First-principles data

formula  symmetry  case  measured  functional  result
Ga3AlP2As2  Fmm2  +1% biaxial strain in the (100) plane  -  MS2  energy relative to the unstrained cell 2.352 meV/atom; mean in-plane stress, positive in tension 1.728 GPa
hexagonal Ni3Sn  -  +1% uniaxial strain along [11-20]  unstrained Ni3Sn (P63/mmc): volume 12.89 Å³/atom (diffraction)  r2SCAN  volume 13 Å³/atom
ordered Li3As0.5P0.5  P-6m2, hexagonal  -  -  LDA  volume 15 Å³/atom
PdAuCu3  C2/c, monoclinic  +4.5% shear strain between [010] and [100]  -  SG4  density of states within about 0.2 eV of the Fermi level 0.316 states/eV per atom